First-principles data

- cesium antimony bromide (P$\bar{3}$m1): GGA-PBEsol highest Gamma-point phonon wavenumber of the calculated cell 207.0 1/cm
- sodium niobium oxide (R3c), (11$\bar{2}$0) surface plane, 5.4 Å thick: LDA CBM depth below vacuum 2.6 eV
- C54 titanium disilicide (Fddd), Sc$_{Ti}$, -3% (010) epitaxial strain, dopant fraction 1/12: GGA-PBE a 4.663 Å, b lattice parameter 8.302 Å, c 8.359 Å, mean distance between the dopant and its 10 nearest neighbours 2.677 Å, volume change per atom 0.569 %
- InSc$_{5}$N$_{6}$ (C2/m), (100) surface plane, 9.6 Å thick: GGA-PBEsol specific surface energy 2.8 J m⁻²
- Cd2SnO4 (Pbam): SevenNet-l3i5 (machine-learned potential) V/N 13 Å^3/atom [measured: volume = 12.51 Å³/atom (diffraction)]
- silicon dioxide, thin film exposing the (100) face, roughly 8 Å in thickness, outermost O sites occupied by Se: GGA-PBE IP 5.8 eV
- Ta2O5, (010) film, about 13 Å thick, with S for the outermost O: GGA-PBEsol D(E) averaged from about 0.2 eV below to about 0.2 eV above E$_{F}$ 0.281 states/eV per atom
- ordered Sc$_{0.4}$Ga$_{0.2}$Al$_{0.4}$N (Imm2): AM05 electron band mass 0.95 mₑ
- AgNaCl$_{2}$ (P3m1), Mn$_{Ag}$ (site 2 of 3), 1 of 9 replaced: PET-OMat-S (machine-learned potential) substitution energy E$_{sub}$ 0.1 eV
- cesium hexafluoroantimonate (R$\bar{3}$), (11$\bar{2}$0) surface plane, 4.1 Å thick: revPBE+D3 calculated smallest valence-to-conduction band gap at the same k-point 4.517 eV
- Al2CO (P-6m2): GGA-PBE calculated largest energy gap near the Fermi level 1.823 eV, calculated electronic gap between occupied and empty levels 1.823 eV
- PtPdSi$_{2}$ (Pmc2$_{1}$): LAK (remark: doubtful: it includes the strain energy of another functional's geometry) heat of formation -0.4 eV/atom
- ordered BiCl$_{1.5}$I$_{1.5}$, nanosheet: LAK (remark: doubtful) CBM depth below vacuum 3.8 eV
- ordered Si$_{0.5}$Ge$_{0.5}$ (R3m), Ga$_{Si}$ (site 1 of 5), 20% Ga-doped: WC calculated electronic gap between occupied and empty levels 0.000 eV
- ordered CuCl$_{0.5}$I$_{0.5}$ (Pmc2$_{1}$): PET-OMAD-S (machine-learned potential) shear modulus (VRH average) 12.01 GPa, Hill Young's modulus E$_{H}$ 33.52 GPa
- CuAl (P$\bar{6}$m2), (11$\bar{2}$0) surface plane, 8.3 Å thick: r²SCAN D(E) averaged from about 0.2 eV below to about 0.2 eV above E$_{F}$ 0.344 states/eV per atom